Simulation summary

FeB-type TiSi, +2.4% (100) biaxial strain
functional: PBE
lattice parameter along the a axis: 6.409 Å
lattice constant b: 3.738 Å
c-axis length: 5.131 Å
density ρ: 4.104 g/cm3
nearest-neighbor distance averaged over all atoms: 2.526 Å
shortest Si–neighbor distance in the first coordination shell: 2.449 Å
experiment: TiSi (Pnma): a = 6.55, b = 3.64, c = 4.99 Å (published cell of synthetic TiSi, on the paper's own axes); unstrained TiSi (orthorhombic, Pnma): density 4.34 g/cm³ (printed as specific gravity)

W$_3$Se$_5$S, nanosheet
functional: PBEsol
lattice parameter along the a axis: 5.629 Å
nearest-neighbor distance averaged over all atoms: 2.468 Å
out-of-plane distance between the outermost atoms: 3.398 Å
shortest S–neighbor distance in the first coordination shell: 2.395 Å
d$_{max}$ from S to its first coordination shell: 2.395 Å